Computed values

alpha-Sn (Fd-3m) | r²SCAN (remark: doubtful) | Voigt-Reuss-Hill Poisson ratio ν_VRH 0.227; vs measured: Sn (I41/amd): Poisson's ratio 0.342
TiFe2Si (Fm-3m) | GGA-PBEsol | Voigt-Reuss-Hill Poisson ratio ν_VRH 0.241 | polycrystalline longitudinal sound velocity 8.155 km s⁻¹ | isotropic aggregate VS 4.766 km s⁻¹ | elastic Debye temperature θD 702.5 K
zinc blende copper(I) chloride (F4̄3m) | GFN1-xTB (tight binding) | Voigt-Reuss-Hill Poisson ratio ν_VRH 0.401 | polycrystalline longitudinal sound velocity 4.411 km s⁻¹ | isotropic aggregate VS 1.792 km s⁻¹ | elastic Debye temperature θD 219.3 K; vs measured: Poisson's ratio 0.396 (zincblende, Hill average from single-crystal stiffnesses, ultrasonic pulse), longitudinal speed of sound 3.512 km/s (zincblende, Hill average from single-crystal stiffnesses, ultrasonic pulse), transverse speed of sound 1.456 km/s (zincblende, Hill average from single-crystal stiffnesses, ultrasonic pulse), Debye temperature 240 K (sphalerite, 300 K)
AgPd₂Cr (P4/mmm) | r²SCAN | Voigt-Reuss-Hill Poisson ratio ν_VRH 0.325 | polycrystalline longitudinal sound velocity 4.617 km s⁻¹ | isotropic aggregate VS 2.350 km s⁻¹ | elastic Debye temperature θD 315.0 K
BiInTi₆ (Pm3̄) | GGA-PBEsol | Voigt-Reuss-Hill Poisson ratio ν_VRH 0.376 | polycrystalline longitudinal sound velocity 4.729 km s⁻¹ | isotropic aggregate VS 2.105 km s⁻¹ | elastic Debye temperature θD 271.4 K
ZrOs2Sn (Fm-3m) | LDA | Voigt-Reuss-Hill Poisson ratio ν_VRH 0.291 | polycrystalline longitudinal sound velocity 5.242 km s⁻¹ | isotropic aggregate VS 2.845 km s⁻¹ | elastic Debye temperature θD 371.0 K
potassium nickel trichloride (Pm3̄m) | GGA-PBEsol (remark: not the ground state; doubtful) | Voigt-Reuss-Hill Poisson ratio ν_VRH 0.279 | polycrystalline longitudinal sound velocity 5.172 km s⁻¹ | isotropic aggregate VS 2.861 km s⁻¹ | elastic Debye temperature θD 348.0 K
La₃MgS (Pmmm) | r²SCAN (remark: doubtful) | Voigt-Reuss-Hill Poisson ratio ν_VRH 0.290 | isotropic aggregate VS 1.796 km s⁻¹ | elastic Debye temperature θD 185.5 K
Pt₃Co (P4/mmm) | GGA-PBEsol | Voigt-Reuss-Hill Poisson ratio ν_VRH 0.331 | polycrystalline longitudinal sound velocity 4.611 km s⁻¹ | isotropic aggregate VS 2.317 km s⁻¹ | elastic Debye temperature θD 321.1 K
Zn₄RuY (F4̄3m) | HSE | Voigt-Reuss-Hill Poisson ratio ν_VRH 0.261 | polycrystalline longitudinal sound velocity 5.026 km s⁻¹ | isotropic aggregate VS 2.859 km s⁻¹ | elastic Debye temperature θD 378.0 K
LiBa2O6I (Fm-3m) | LDA | Voigt-Reuss-Hill Poisson ratio ν_VRH 0.256 | polycrystalline longitudinal sound velocity 5.398 km s⁻¹ | isotropic aggregate VS 3.090 km s⁻¹ | elastic Debye temperature θD 432.4 K
CuMo₄Ti (F4̄3m) | r²SCAN | Voigt-Reuss-Hill Poisson ratio ν_VRH 0.354 | polycrystalline longitudinal sound velocity 5.673 km s⁻¹ | isotropic aggregate VS 2.696 km s⁻¹ | elastic Debye temperature θD 356.4 K
Fe₅Gd₃O₁₂ (Ia3̄d) | r²SCAN | Voigt-Reuss-Hill Poisson ratio ν_VRH 0.309 | polycrystalline longitudinal sound velocity 6.376 km s⁻¹ | isotropic aggregate VS 3.349 km s⁻¹ | elastic Debye temperature θD 483.9 K; vs measured: Debye temperature 491 K (from elastic constants)
Ba3SnO5 (P-43m), on the lattice of Ba3GeO5 | GGA-PBEsol | Voigt-Reuss-Hill Poisson ratio ν_VRH 0.410 | polycrystalline longitudinal sound velocity 4.511 km s⁻¹ | isotropic aggregate VS 1.762 km s⁻¹ | elastic Debye temperature θD 223.8 K
AuPd₇ (Fm3̄m) | GGA-PBEsol | Voigt-Reuss-Hill Poisson ratio ν_VRH 0.387 | polycrystalline longitudinal sound velocity 4.476 km s⁻¹ | isotropic aggregate VS 1.922 km s⁻¹ | elastic Debye temperature θD 263.0 K
double perovskite MoTiSr₂O₆ (Fm3̄m) | HSE | Voigt-Reuss-Hill Poisson ratio ν_VRH 0.279 | polycrystalline longitudinal sound velocity 7.670 km s⁻¹ | isotropic aggregate VS 4.247 km s⁻¹ | elastic Debye temperature θD 614.0 K
NiIrBa₂O₆ (Fm3̄m) | r²SCAN (remark: doubtful: the cell isn't fully relaxed) | Voigt-Reuss-Hill Poisson ratio ν_VRH 0.266 | polycrystalline longitudinal sound velocity 5.343 km s⁻¹ | isotropic aggregate VS 3.015 km s⁻¹ | elastic Debye temperature θD 424.7 K
Lu6Ga2N (Fm-3m) | r²SCAN | Voigt-Reuss-Hill Poisson ratio ν_VRH 0.241 | polycrystalline longitudinal sound velocity 3.646 km s⁻¹ | isotropic aggregate VS 2.130 km s⁻¹ | elastic Debye temperature θD 252.4 K
Be2Ge (Fm-3m) | LDA | Voigt-Reuss-Hill Poisson ratio ν_VRH 0.269 | polycrystalline longitudinal sound velocity 6.631 km s⁻¹ | isotropic aggregate VS 3.726 km s⁻¹ | elastic Debye temperature θD 533.3 K
LaPd4Ag (F-43m) | r²SCAN | Voigt-Reuss-Hill Poisson ratio ν_VRH 0.352 | polycrystalline longitudinal sound velocity 4.244 km s⁻¹ | isotropic aggregate VS 2.026 km s⁻¹ | elastic Debye temperature θD 257.0 K
TiY₃N (Pm3̄m) | r²SCAN | Voigt-Reuss-Hill Poisson ratio ν_VRH -0.398 | polycrystalline longitudinal sound velocity 3.725 km s⁻¹ | isotropic aggregate VS 2.986 km s⁻¹ | elastic Debye temperature θD 334.4 K
ScWF6 (Fm-3m) | optB88-vdW | Voigt-Reuss-Hill Poisson ratio ν_VRH 0.374
CoBa₄ (Pm3̄m) | HISS | Voigt-Reuss-Hill Poisson ratio ν_VRH 0.227 | polycrystalline longitudinal sound velocity 2.475 km s⁻¹ | isotropic aggregate VS 1.471 km s⁻¹ | elastic Debye temperature θD 133.2 K
Zr₃MgP (Pm3̄m) | r²SCAN | Voigt-Reuss-Hill Poisson ratio ν_VRH 0.264 | polycrystalline longitudinal sound velocity 6.110 km s⁻¹ | isotropic aggregate VS 3.462 km s⁻¹ | elastic Debye temperature θD 399.4 K
MoTi (Fd3̄m) | r²SCAN | Voigt-Reuss-Hill Poisson ratio ν_VRH 0.380 | polycrystalline longitudinal sound velocity 5.751 km s⁻¹ | isotropic aggregate VS 2.530 km s⁻¹ | elastic Debye temperature θD 338.2 K
GaRu₃C (Pm3̄m), cell parameters taken from Co₃GaC | r²SCAN | Voigt-Reuss-Hill Poisson ratio ν_VRH 0.320 | polycrystalline longitudinal sound velocity 9.253 km s⁻¹ | isotropic aggregate VS 4.760 km s⁻¹ | elastic Debye temperature θD 734.4 K
PdRb₂H₆ (Fm3̄m) | WC | Voigt-Reuss-Hill Poisson ratio ν_VRH 0.276 | polycrystalline longitudinal sound velocity 2.770 km s⁻¹ | isotropic aggregate VS 1.541 km s⁻¹ | elastic Debye temperature θD 199.1 K
RhRb₃H₆ (Fm3̄m) | AM05 | Voigt-Reuss-Hill Poisson ratio ν_VRH 0.243 | polycrystalline longitudinal sound velocity 3.537 km s⁻¹ | isotropic aggregate VS 2.061 km s⁻¹ | elastic Debye temperature θD 266.9 K
Cu₅La (F4̄3m) | vdW-DF-C09 | Voigt-Reuss-Hill Poisson ratio ν_VRH 0.349 | polycrystalline longitudinal sound velocity 4.586 km s⁻¹ | isotropic aggregate VS 2.207 km s⁻¹ | elastic Debye temperature θD 302.7 K; vs measured: Cu5La (Haucke compound, P6/mmm): Debye temperature 258.9 K (polycrystal, calorimetric, low-temperature calorimetry)
BiTi (P2₁3) | GGA-PBEsol | Voigt-Reuss-Hill Poisson ratio ν_VRH 0.298 | polycrystalline longitudinal sound velocity 3.962 km s⁻¹ | isotropic aggregate VS 2.127 km s⁻¹ | elastic Debye temperature θD 256.5 K
HfSTe (F4̄3m) | HSE | Voigt-Reuss-Hill Poisson ratio ν_VRH 0.252 | polycrystalline longitudinal sound velocity 3.250 km s⁻¹ | isotropic aggregate VS 1.872 km s⁻¹ | elastic Debye temperature θD 203.2 K
Y₂CaO₄ (Fd3̄m), cell parameters taken from CaLa₂O₄ | GGA-PBEsol | Voigt-Reuss-Hill Poisson ratio ν_VRH 0.192 | polycrystalline longitudinal sound velocity 5.573 km s⁻¹ | isotropic aggregate VS 3.440 km s⁻¹ | elastic Debye temperature θD 429.4 K